Computed values

Task: estimate the GGA-PBE result for NiCo3Si4 (P2_1, no. 4) ((100) in-plane biaxial strain of +1.5%).
Answer: volume 11.3 Å³/atom

Task: estimate the HSE result for ZnIn6GeN8 (P3m1).
Answer: theoretical band gap 0.58 eV

Q: What does PBE+D3(BJ) give for chalcopyrite AlCuS2 (same cell size and shape as CuGaS2)?
A: The hole mass (harmonic mean over directions) is 0.706 m_e.
As measured, unstrained AlCuS2 (I-42d) has a hole mass of 1.1 m_e (single crystal, heavy holes, topmost valence band V1, from exciton translation mass 1.0-1.3, exciton reflectivity analysis).

Q: What does GGA-PBE give for ferberite (WFeO4) (+1.6% uniaxial deformation along [001])?
A: The density of states within about 0.4 eV of the Fermi level is 0.463 states/eV per atom, the spin polarisation near the Fermi level is -99.81 %, the largest spin moment on one atom is 3.576 μB, the energy relative to the unstrained cell is 1.689 meV/atom and the uniaxial stress, positive in tension is 3.157 GPa.
In experiments on WFeO4 (P2/c), the ordered moment is 4.75 μB (for Fe, at 30 K, by neutron diffraction, on a powder).

Task: estimate the PBE+U result for VZnInO4 (P222_1, no. 17).
Answer: volume 12.2 Å³/atom

Q: What does GGA-PBE give for BC2N (Pmm2, no. 25) ((100) in-plane biaxial strain of -2.25%)?
A: The longest distance from C to its first shell of neighbours is 1.558 Å and the strain normal to the (100) plane is 0.426 %.

Q: What does TPSS give for SrMg2N2 (P4mm) (-1.5% uniaxial strain along [100], other dimensions held)?
A: The theoretical band gap is 1.34 eV.

Task: estimate the LDA result for ZnCdSSe (P3m1, no. 156) (under 4 GPa) (remark: without LO-TO splitting).
Answer: highest zone-center phonon frequency 367 cm-1

Task: estimate the GGA-PBEsol result for KLiNb2O6 (C2) (+2.4% biaxial strain in the (001) plane) (remark: doubtful).
Answer: hole mass (harmonic mean over directions) 1.918 m_e

Task: estimate the RPBE result for K2AuSbCl6 (Fm-3m).
Answer: volume 32.9 Å³/atom

Q: What does PBE+D3(BJ) give for W2MoReS8 (P3m1) (-1.2% uniaxial strain along [11-20])?
A: The density of states within about 0.4 eV of the Fermi level is 0.245 states/eV per atom, the energy relative to the unstrained cell is 1.529 meV/atom and the uniaxial stress, positive in tension is -2.374 GPa.

Q: What does GGA-PBEsol give for In2GeSiO7 (Cm, no. 8) (under biaxial strain of +2% in the (010) plane, other dimensions fixed)?
A: The energy relative to the unstrained cell is 9.296 meV/atom and the mean in-plane stress, positive in tension is 5.880 GPa.

Q: What does LDA give for SnSi2O6 (C2, no. 5) (under 8 GPa)?
A: The mean electron effective mass is 0.46 m_e.

Task: estimate the r²SCAN result for Sn4HgS2Te3 (I4mm, no. 107) (under 1 GPa).
Answer: volume 28.4 Å³/atom

Q: What does GGA-PBEsol give for low clinoenstatite MgSiO3?
A: The shortest distance from Mg to another atom is 1.993 Å.

Q: What does CHGNet 0.3.0 (machine-learned potential) give for Ti (P6/mmm, no. 191) (under 12 GPa)?
A: The volume is 15.2 Å³/atom.
In the lab, Ti (P63/mmc) at ambient pressure shows a volume of 17.64 Å³/atom (diffraction).

Q: What does GGA-PBEsol give for L10 PdZn (P4/mmm)?
A: The lattice constant a is 2.851 Å, the lattice constant c is 3.372 Å, the density is 10.41 g/cm³, the mean distance to the nearest neighbour is 2.628 Å, the shortest distance from Pd to its first shell of neighbours is 2.628 Å and the longest distance from Pd to its first shell of neighbours is 2.851 Å.
When PdZn (P4/mmm) is measured, a = 2.899, c = 3.346 Å (diffraction).

Task: estimate the SevenNet-l3i5 (machine-learned potential) result for ordered SnS0.6Te0.4 (R-3m, no. 166).
Answer: formation energy -0.35 eV/atom

Q: What does GGA-PBEsol give for wurtzite CdS (P63mc) (remark: doubtful)?
A: The static dielectric constant is 9.6.
As measured, it has a static permittivity of 8.9 (hexagonal, single crystal).

Q: What does WC give for LiSe (P6_3/mmc, no. 194) (remark: doubtful: the gap is so narrow that the bands may be crossed or inverted)?
A: The theoretical smallest direct gap is 0.145 eV.

Task: estimate the PET-OMAD-S (machine-learned potential) result for Ga5YN6 (P2/m, no. 10).
Answer: shear modulus (Hill average) 100.0 GPa, Young's modulus (Hill average) 255.6 GPa, Poisson's ratio (Hill average) 0.278, longitudinal speed of sound in a polycrystal 6.801 km/s, transverse speed of sound in a polycrystal 3.774 km/s and elastic Debye temperature 575.7 K

Q: What does LDA give for ordered Sn0.5Ge0.5S (Cm, no. 8)?
A: The shear modulus (Hill average) is 34.22 GPa, the Young's modulus (Hill average) is 85.08 GPa, the Poisson's ratio (Hill average) is 0.243, the longitudinal speed of sound in a polycrystal is 4.459 km/s, the transverse speed of sound in a polycrystal is 2.597 km/s and the elastic Debye temperature is 311.4 K.

Task: estimate the GGA-PBEsol result for CSi2 (Imma).
Answer: density 2.703 g/cm³, mean distance to the nearest neighbour 2.013 Å, lattice constant a 3.121 Å, lattice constant b 3.600 Å, lattice constant c 14.92 Å and mean distance from the C site to its 4 nearest neighbours 1.917 Å

Task: estimate the GGA-PBE result for VLi2SbO6 (P4/m, no. 83).
Answer: mean electron effective mass 0.38 m_e